Calculated properties

With r²SCAN, we obtain for a (11-20) film of Pt2PdTe6 (about 10 Å thick ({10-10} on the underlying hexagonal axes)) (remark: doubtful) a density of states within about 0.2 eV of the Fermi energy of 0.313 states/eV per atom.
With r²SCAN, we obtain for a (010)-oriented surface of CdGePAs [Cc] (12.4 Å thick film) a valence band maximum below the vacuum level of 5.40 eV.
Calculations on the $\mathrm{F_{O}}$ defect (site 2 of 4) in CaSbO$_{4}$ [P$\bar{1}$] (1 out of 16) with GW (G₀W₀@r2SCAN) yield a calculated HOMO-LUMO gap of 2.051 eV.
With HSEsol, we obtain for BaAuSbTe3 [P21/m] a calculated energy band gap of 0.69 eV.
With r2SCAN+D4, we obtain for a (11$\bar{2}$0)-oriented surface of Li$_{2}$MgZnN$_{2}$ [R3m] (3.5 Å thick film) a calculated energy band gap of 1.00 eV.
With r2SCAN+rVV10, we obtain for Ru$_{2}$Co$_{3}$Ni [Pm] a density of states within about 0.4 eV of the Fermi energy of 1.016 states/eV per atom, a spin polarization near E$_{F}$ of -27.13 % and a highest spin moment of any atom of 1.986 μ_B.
With vdW-DF-cx, we obtain for a (111)-oriented surface of RhNi$_{3}$ [Pm$\bar{3}$m] (8.2 Å thick film) (remark: doubtful) a density of states within about 0.2 eV of the Fermi energy of 1.768 states/eV per atom.
Calculations on a (11$\bar{2}$0)-oriented surface of CoPt$_{2}$Ni [R$\bar{3}$m] (4.0 Å thick film) with r²SCAN yield a surface energy per unit area of 2.16 J/m².
Calculations on CrPdAs [Pnma] with r²SCAN yield a net magnetic moment μ of 1.04 Bohr magnetons per atom.
With r²SCAN, we obtain for Au$_{2}$Ga$_{2}$Sn [P6$_{3}$/mmc] an a of 4.280 angstrom, a lattice constant c of 12.85 angstrom, a ρ of 10.62 g/cm^3, a mean NN distance of 2.650 angstrom and a minimum nearest-neighbour distance of 2.596 angstrom.
Calculations on YNi$_{2}$In [R$\bar{3}$m] with HLE17 yield a density of states within about 0.2 eV of the Fermi energy of 0.625 states/eV per atom and a mean Fermi speed of 4.966 10⁵ m/s.
With GGA-PBEsol, we obtain for a (001)-oriented surface of HfCoSi [Pnma] (7.0 Å thick film) a work function φ of 3.82 eV.
With r2SCAN+SOC, we obtain for the $\mathrm{In_{Zn}}$ defect (9-fold site) in LaRh$_{2}$Zn$_{5}$ [Immm] (1 out of 20) (remark: doubtful: it includes the strain energy of another functional's geometry) a ΔE$_{sub}$ of -0.08 eV.
With HSE06@PBE, we obtain for Sb$_{4}$S$_{3}$Se$_{3}$ [Pmc2$_{1}$] a calculated lowest direct bandgap of 1.564 eV. Measurements on Sb4S3Se3 (alloy, Pnma) find a band gap of 1.33 eV (nanostructure, optical absorption).
Calculations on a sheet of Ca$_{2}$HgBr$_{6}$ [C2/m] (layer number N = 1) with rVV10 yield a hole effective mass (harmonic mean over directions) of 1.057 m_e.
With HSE, we obtain for a sheet of WSTe a calculated largest gap near E$_{F}$ of 1.700 eV and a calculated HOMO-LUMO gap of 1.700 eV.